DFT results

Within HSE06+D3, InSiTe3 [P-31m] (+1.6% biaxial strain in the (0001) plane) is found to have a strain component in the direction normal to (0001) of -0.981 %. Within DFT-r2SCAN, N2H8AtCl [F-43m] (at 6 GPa) is found to have a mean atomic volume of 10.0 A^3/atom. Within DFT-HSE06, InAlP<sub>2</sub> [#25] is found to have a theoretical minimum vertical band gap of 2.194 eV. Experimentally, Al0.5In0.5P (alloy, F-43m) has a smallest direct gap of 2.69 eV (film, 5 K). Y<sub>2</sub>SSe<sub>2</sub> [#71] was studied in DFT-r2SCAN, where its harmonic average of the effective mass of holes over crystal directions equals 0.445 m_0, its isotropic shear modulus μ (Hill approximation) equals 27.84 GPa, its VRH-averaged elastic modulus E equals 70.33 GPa, its ν<sub>H</sub> equals 0.263 and its longitudinal wave velocity of the polycrystalline aggregate equals 4.447 km/s. Within DFT-PBEsol, CaInSe2 [P4/mmm] is found to have a theoretical VBM–CBM gap of 0.00 eV. BaCaF<sub>2</sub> [#166] was studied in SevenNet-l3i5+D3(BJ) (machine-learned potential) (remark: without LO-TO splitting), where its ω<sub>max</sub>(Γ) equals 318 cm-1. 2H graphite (carbon) (relaxed from P63/mmc) was studied in TM (remark: doubtful: it includes the strain energy of another functional's geometry), where its total energy with respect to the diamond structure equals -39.32 meV per atom. Within DFT-HSE06, NbVPt3Zn [I4/mmm, #139] is found to have a theoretical VBM–CBM gap of 0.00 eV. Within rev-vdW-DF2, bismuth telluride chloride (BiTeCl) [#186] is found to have a ΔE<sub>f</sub> of -0.65 eV/atom. In the lab, BiTeCl (P63mc) shows a formation enthalpy of -165.2 kJ/mol (298 K, from decomposition vapour pressure data). Within DFT-HSE06, Cd<sub>2</sub>Si<sub>2</sub>PSbAs<sub>2</sub> [#5] (+2% [010] uniaxial strain) is found to have a longest Cd bond length in the first coordination shell of 2.810 angstrom and a mean transverse normal strain of -0.669 %. SrCaZnTeO<sub>6</sub> [#8] was studied in DFT-r2SCAN, where its mean atomic volume equals 12.2 A^3/atom. copper gallium disulfide (CuGaS<sub>2</sub>) [#9] was studied in DFT-PBEsol (remark: doubtful: it relaxed to a cell whose proportions differ from the given one's by over 8%), where its ΔE<sub>f</sub> equals -0.62 eV/atom. ZrSc<sub>5</sub>Ru<sub>2</sub>Pt<sub>4</sub> [#139] was studied in MACE-MPA-0 (machine-learned potential), where its ΔE<sub>f</sub> equals -1.01 eV/atom. CdAl4N4Te [R3m] was studied in LAK, where its electronic density of states near the Fermi level (within about 0.2 eV) equals 0.122 states/eV per atom. FeNi<sub>5</sub>Te<sub>6</sub> [#148] was studied in DFT-PBEsol, where its total magnetic moment per atom equals 0.05 Bohr magnetons per atom. Within PET-OMat-S (machine-learned potential), PdMnO<sub>2</sub> [#166] (remark: without LO-TO splitting) is found to have an ω<sub>max</sub>(Γ) of 539 cm-1. Within DFT-PBEsol, Hf<sub>3</sub>SiO<sub>8</sub> [#121] (fixed Hf<sub>3</sub>GeO<sub>8</sub> cell) is found to have a frequency of the lowest Γ-point optical mode (negative values denote imaginary frequencies) of 85.24 cm-1. Within rVV10+SOC, Hf2PtSe4Te2 [P3m1] is found to have an electronic density of states near the Fermi level (within about 0.2 eV) of 0.201 states/eV per atom. Pb<sub>3</sub>CdTe<sub>2</sub>S<sub>2</sub> [#47] was studied in AM05 (remark: doubtful: the cell and its end members may not have kept one structure), where its ΔH<sub>mix</sub> relative to Pb<sub>3</sub>CdS<sub>4</sub> (Pmmm) and Pb<sub>3</sub>CdTe<sub>4</sub> (Pmmm) equals 114.2 meV per atom. HfZr<sub>2</sub>S<sub>6</sub> [#148] was studied in r2SCAN+D3(BJ), where its frequency of the lowest Γ-point optical mode (negative values denote imaginary frequencies) equals 62.10 cm-1. Hf<sub>2</sub>Nb<sub>2</sub>C<sub>3</sub>N [#47] was studied in DFT-r2SCAN, where its Debye temperature (elastic) equals 626.5 K. NbPt [Pmma] (+1.8% shear strain between [010] and [001]) was studied in DFT-HSE06, where its electronic density of states near the Fermi level (within about 0.2 eV) equals 0.621 states/eV per atom, its average Fermi velocity equals 4.969 10⁵ m/s, its total energy per atom referenced to zero strain equals 1.130 meV per atom and its shearing stress (τ) equals 1.222 GPa. Within DFT-HSE06, Cu<sub>2</sub>AlInSe<sub>4</sub> [#82] is found to have a theoretical minimum vertical band gap of 1.479 eV. Within DFT-r2SCAN, TaCuGa2 [P4/mmm] is found to have an a of 3.926 angstrom, a lattice parameter c of 3.778 angstrom, a crystal density of 10.95 g/cm3 and a mean NN distance of 2.724 angstrom.